Simulation summary

orthorhombic strontium titanium trioxide (Imma, orthorhombic) was studied in PBE, where its cell volume per atom equals 12 Å³ per atom. As measured, SrTiO3 (Pm-3m) has a volume of 11.91 Å³/atom (diffraction).

Within mBJ, wurtzite InN (P63mc) (+1.5% biaxial strain in the (10-10) plane, other dimensions held) is found to have a calculated energy band gap of 0.7 eV. When unstrained InN (wurtzite, P63mc) is measured, the band gap is 0.7 eV (298 K, approximate).

Within PBEsol, FeB-type titanium monosilicide (Pnma, orthorhombic) (+2% [001] uniaxial strain) is found to have a near-Fermi-level density of states (DOS, window half-width ≈ 0.2 eV) of 0.336 states/eV per atom.

Within GFN1-xTB (tight binding), trigonal TaSi3C4 (P3m1, trigonal) is found to have a minimum optical phonon frequency ω_min at the Γ point (imaginary modes negative) of 79.98 cm^-1.